Simulation summary

Within RPA@r2SCAN, ZnSnF6 (space group R-3) (remark: doubtful: it includes the strain energy of another functional's geometry) is found to have a formation enthalpy of -2.61 eV atom⁻¹.
PdTe (space group #216) was studied in DFT-LDA, where its formation enthalpy equals -0.12 eV atom⁻¹. Measurements on PdTe (P63/mmc) find a formation enthalpy of -39 kJ/mol (298 K).
Within r2SCAN+D3(BJ), Zn2SSe (space group #160) (remark: doubtful: it includes the strain energy of another functional's geometry) is found to have a formation enthalpy of -0.93 eV atom⁻¹.
Within rVV10, VPt2SSe5 (space group P3m1) is found to have a formation enthalpy of -0.44 eV atom⁻¹.
Fe4Se5 (space group #63) was studied in GGA-PBEsol (remark: not the ground state), where its formation enthalpy equals -0.09 eV atom⁻¹.
NaIn2I3 (space group Immm) was studied in r²SCAN, where its formation enthalpy equals -0.94 eV atom⁻¹.
Pb3Mg3SSe5 (space group #156) was studied in GGA-PBEsol, where its formation enthalpy equals -0.88 eV atom⁻¹.
Within DFT-LDA, AlB2-type VB2 is found to have a formation enthalpy of -0.81 eV atom⁻¹. In experiments on it, the formation enthalpy is -212.1 kJ/mol (298 K, solute-solvent drop calorimetry).
In3AsS3 (space group #8) was studied in HSE, where its formation enthalpy equals -0.54 eV atom⁻¹.
In5Al2N3Sb4 (space group R3m) was studied in MS1 (remark: doubtful: it includes the strain energy of another functional's geometry), where its formation enthalpy equals 0.25 eV atom⁻¹.
Within MACE-MPA-0 (machine-learned potential), CoPtNi4 (space group C2/m) is found to have a formation enthalpy of -0.04 eV atom⁻¹.
Within optB88-vdW, FeTa2TeS5 (space group #8) (remark: doubtful: it includes the strain energy of another functional's geometry) is found to have a formation enthalpy of -0.85 eV atom⁻¹.